Simulation summary

rocksalt lanthanum monosulfide by r2SCAN+D3 -> zone-center TO phonon frequency 265 cm-1
C40 tantalum disilicide (space group P6_422, No. 181) by PBE0 -> atomic volume 14.3 Å3/atom; vs experiment: volume = 14.47 Å³/atom (diffraction)
full-Heusler Co2SiTi by AM05 -> lattice parameter along the a axis 5.672 angstrom; vs experiment: a = 5.743 Å
Hg3Se4Tl2 (space group C2/c, No. 15) by revPBE+D3 -> formation enthalpy -0.24 eV/atom
copper aluminum ditelluride (CuAlTe2) (space group I-42d, No. 122) by RPBE -> lattice parameter along the a axis 6.166 angstrom, c 12.228 angstrom; vs experiment: a = 5.967, c = 11.8 Å (chalcopyrite)
K2PdSe10 (space group Pbam, No. 55) by MS2 -> formation enthalpy -0.43 eV/atom
Cs2In2O16Te6 (space group P-1, No. 2) by PBE+D3 -> lattice parameter along the a axis 5.849 angstrom, b-axis lattice constant 7.809 angstrom, c 11.297 angstrom, lattice angle α 79.29 °, lattice angle β 89.52 °, lattice angle γ 69.39 °
hexagonal Laves phase Al2Hf by DFT (LDA) -> formation enthalpy -0.46 eV/atom
cesium sulfate (Cs2SO4) (space group Pnma, No. 62) by DFT (PBE) (remark: the highest of several in any direction) -> zone-center LO phonon frequency 1100 cm-1
Ca3Cr2Si3O12 (space group Ia-3d) by PBE+U -> formation enthalpy -3.09 eV/atom; vs experiment: formation enthalpy = -6034.6 kJ/mol (uvarovite, 298 K)
Ba4Cu3Ge20 (space group Pm-3n) by BEEF-vdW -> formation enthalpy -0.27 eV/atom
TlCl (space group Pm-3m) by revTPSS -> elastic constant C33 44.8 GPa, elastic constant C44 11.8 GPa, elastic constant C66 11.8 GPa; vs experiment: C44 = 7.6 GPa (single crystal)
InKSe2 (space group C2/c, No. 15) by SCAN -> formation enthalpy -1.07 eV/atom
monoclinic lead chromate by r2SCAN+rVV10, corrected for spin-orbit coupling -> calculated energy band gap 1.89 eV; vs experiment: band gap = 2.3 eV (monazite, monoclinic P21/n, optical absorption)
Ca2InNbO6 (space group P21/c) by revPBE -> static εr 37.5; vs experiment: Ca(In0.5Nb0.5)O3 (alloy, perovskite): static permittivity = 30 (ceramic, microwave frequency)
α-BeH2 (space group Ibam) by r2SCAN, at 300 K with vibrations -> atomic volume 8.2 Å3/atom; vs experiment: volume = 8.09 Å³/atom (diffraction)